Computed values

[DFT-HSE06] c-BP: calculated E_gap = 2.0 eV; vs experiment: band gap 2.0 eV (adamantine, 300 K)
[DFT-PBEsol] ZrSiO4 (P2): ΔH_f = -3.0 eV per atom; vs experiment: ZrSiO4 (zircon, I41/amd): formation enthalpy -2035.5 kJ/mol, or -3.5161 eV/atom (298 K, drop solution calorimetry)
[r2SCAN+D3(BJ)] SiGe3C4 (P-43m), uniaxial ε_[001] = +2%, ε_⊥ = 0: calculated smallest direct gap = 1.934 eV
[MACE-MPA-0 (machine-learned potential)] WAg (Pm-3m): ΔH_f = 1.2 eV per atom
[DFT-r2SCAN] Na2PbO2 (P2_12_12_1): calculated smallest direct gap = 2.811 eV
[PBE+D3(BJ)] HfZrF8 (C222) (remark: doubtful): electron band mass = 4.85 mₑ
[PBE+D3(BJ)] BiSb3STe2Se3 (Cm) (remark: doubtful: the gap is so narrow that the bands may be crossed or inverted): calculated E_gap = 0.1 eV
[DFT-PBE] 2H-CuGaO2 (P63/mmc): calculated smallest direct gap = 1.470 eV; vs experiment: CuGaO2 (Pna21): band gap 1.47 eV (powder, diffuse reflectance absorption edge)
[PET-OMAD-S (machine-learned potential)] SiC (Imm2): volume per atom = 11 A^3/atom; vs experiment: SiC (R3m): volume 10.33 Å³/atom (diffraction)
[DFT-PBEsol] Zn2SSe (P3m1), +3% (0001) biaxial strain, out-of-plane dimension fixed: nearest-neighbor distance averaged over all atoms = 2.396 angstrom, smallest first-neighbour distance of zinc = 2.345 angstrom, maximum first-shell Zn–neighbour separation r_max = 2.479 angstrom
[revPBE] GeSi2O6 (C222), uniaxial strain ε = +3% along [010]: calculated smallest direct gap = 4.779 eV
[DFT-r2SCAN] LiBiTi2O6 (R3): harmonic mean of the directional hole effective masses = 2.145 mₑ
[PET-MAD-S 1.6 (machine-learned potential)] HfZrSe2Te2, 2D sheet, -2% uniaxial strain along the shortest lattice vector: E_strain = 2.793 meV/atom, uniaxial stress as force per unit width (positive for tension) = -1.036 N/m
[optB86b-vdW] ScInO3 (R32) (remark: doubtful: it includes the strain energy of another functional's geometry): ΔH_f = -2.7 eV per atom
[DFT-r2SCAN] In3P2As (Cm), ordered Cm structure with 50% unlike-atom pairs: unit-cell edge length a = 15.65 angstrom, b = 4.216 angstrom, c = 10.06 angstrom, mass density = 5.004 g cm⁻³, nearest-neighbor distance averaged over all atoms = 2.570 angstrom, conventional unit-cell parameter β = 105.7 °
[PET-OMat-S (machine-learned potential)] antifluorite Na2Se, -1% (110) biaxial strain: E_strain = 0.704 meV/atom, ⟨σ_∥⟩ (tension positive) = -0.432 GPa
[Tersoff (force field)] wurtzite GaAs (P63mc), -2.4% biaxial strain in the (0001) plane: E_strain = 11.74 meV/atom, ⟨σ_∥⟩ (tension positive) = -3.569 GPa
[DFT (LDA)] Mg3Zn2O5 (I4/mmm): volume per atom = 9 A^3/atom
[PET-OMat-S (machine-learned potential)] Pb3SSeTe (Imm2): volume per atom = 31 A^3/atom
[DFT (LDA)] AlW2Mo3 (Pm), -1% (100) biaxial strain: calculated E_gap = 0.0 eV
[DFT-PBEsol] InTaN2O (C2/m), at 12 GPa: harmonic mean of the directional hole effective masses = 0.355 mₑ
[r2SCAN+rVV10] ZrMo5N6 (C2/m): mean density of states in a window of roughly ±0.4 eV centred on E_F = 0.406 states/eV per atom
[SevenNet-l3i5 (machine-learned potential)] Ga4P3As (P-4m2): volume per atom = 21 A^3/atom
[DFT-PBE] WMoO6 (P2_1), uniaxial strain ε = -1.5% along [010] (remark: doubtful): electron band mass = 0.58 mₑ